Li2TiF6 (P42/mnm) (on the lattice of Li2MnF6) was studied in PET-OMat-S+D3(BJ) (machine-learned potential), where its bulk modulus equals 66 GPa.
Li4SrTe2Br2 (P4/mmm) was studied in SevenNet-0+D3(BJ) (machine-learned potential), where its bulk modulus equals 20 GPa.
Zn5Se4Te (I-4m2) (+1% biaxial strain in the (100) plane) was studied in Stillinger-Weber (force field), where its volume equals 24.3 Å³ per atom.
Within PBE, AgCuZn2 (P4/mmm) (+4.5% uniaxial strain along [110], other dimensions held) is found to have a density of states within about 0.2 eV of the Fermi level of 0.261 states/eV per atom, a mean Fermi velocity of 11.93 10⁵ m/s, an energy relative to the unstrained cell of 12.64 meV/atom and a uniaxial stress, positive in tension of 6.145 GPa.
W6C5 (C2/m) (+0.5% uniaxial strain along [100]) was studied in LDA, where its density of states within about 0.4 eV of the Fermi level equals 0.342 states/eV per atom, its energy relative to the unstrained cell equals 0.428 meV/atom and its uniaxial stress, positive in tension equals 2.669 GPa.
Ca2SrTi3O9 (Amm2) (-1.5% uniaxial strain along [100]) was studied in rigid-ion Morse (force field) (remark: doubtful), where its energy relative to the unstrained cell equals 1.744 meV/atom and its uniaxial stress, positive in tension equals -3.231 GPa.
Within HSE06@PBE, In2Ga3P2As3 (Cm) (+1% biaxial strain in the (010) plane) is found to have a calculated band gap of 1.03 eV.
Ge3SiO8 (R-3) was studied in PBEsol, where its lattice constant a equals 6.538 Å, its lattice constant c equals 8.172 Å, its density equals 6.159 g/cm³, its mean distance to the nearest neighbour equals 1.853 Å, its shortest distance from Ge to its first shell of neighbours equals 1.892 Å and its longest distance from Ge to its first shell of neighbours equals 1.955 Å.
In5P2As3 (Imm2) (+1.5% biaxial strain in the (010) plane) was studied in GFN1-xTB (tight binding), where its energy relative to the unstrained cell equals 3.303 meV/atom and its mean in-plane stress, positive in tension equals 1.307 GPa.
TiHI (P63/mmc) was studied in SevenNet-0 (machine-learned potential), where its lowest optical phonon at the zone centre (negative if imaginary) equals -60.07 cm⁻¹.
Within LDA, Cu2CoSnTe4 (C2) is found to have a calculated band gap of 0.00 eV.
In2AlPAs2 (Cm) was studied in vdW-DF, where its hole mass (harmonic mean over directions) equals 0.167 m_e.
Within HSE06, CsLiSO (P3m1) is found to have a calculated band gap of 1.94 eV.
NbWCN (P3m1) (+0.75% biaxial strain in the (0001) plane) was studied in MACE-MPA-0 (machine-learned potential), where its volume equals 10.7 Å³ per atom.
Within PBEsol, a sheet of MoS2 (+4% biaxial strain in its plane) (remark: without LO-TO splitting) is found to have a top optical phonon of 452 cm⁻¹.
Within PBEsol, TiSiO4 (C2) (+1.5% biaxial strain in the (001) plane, other dimensions held) is found to have a mean distance to the nearest neighbour of 1.681 Å, a shortest distance from Ti to its first shell of neighbours of 1.816 Å and a longest distance from Ti to its first shell of neighbours of 1.820 Å.
Ga2Al3P5 (I-4m2) (at 4.5 GPa) was studied in PBE, where its lattice constant a equals 3.831 Å, its lattice constant c equals 27.03 Å, its density equals 3.141 g/cm³, its mean distance to the nearest neighbour equals 2.343 Å, its shortest distance from Al to its first shell of neighbours equals 2.342 Å and its longest distance from Al to its first shell of neighbours equals 2.345 Å.
Within revPBE, Cd2HgS3 (I-4m2) is found to have a volume of 27.2 Å³ per atom.
Within PET-OMat-S (machine-learned potential), AuNi6Al (P4/mmm) is found to have an energy of formation of -0.17 eV per atom.
Within mBJ, CdZn4S5 (P3m1) (-2% biaxial strain in the (0001) plane) is found to have a hole mass (harmonic mean over directions) of 0.850 m_e.
Within HSE06@PBE, MoSeTe (Pm) (+1.5% uniaxial strain along [001], other dimensions held) is found to have a calculated smallest direct gap of 1.242 eV.
Within vdW-DF-C09, In2V2O3S3 (C2) is found to have a density of states within about 0.2 eV of the Fermi level of 0.419 states/eV per atom, a spin polarisation near the Fermi level of 82.31 % and a largest spin moment on one atom of 1.776 μB.
BSb (P63/mmc) was studied in rev-vdW-DF2, where its density equals 4.785 g/cm³, its mean distance to the nearest neighbour equals 2.157 Å, its lattice constant a equals 3.737 Å, its lattice constant c equals 7.610 Å and its mean distance from the Sb site to its 3 nearest neighbours equals 2.157 Å.
Nb5N6 (P63/mcm) (+3.6% uniaxial strain along [11-20]) was studied in PBEsol, where its volume equals 11.1 Å³ per atom. In experiments on unstrained Nb5N6 (P63/mcm), the volume is 11.02 Å³/atom (diffraction).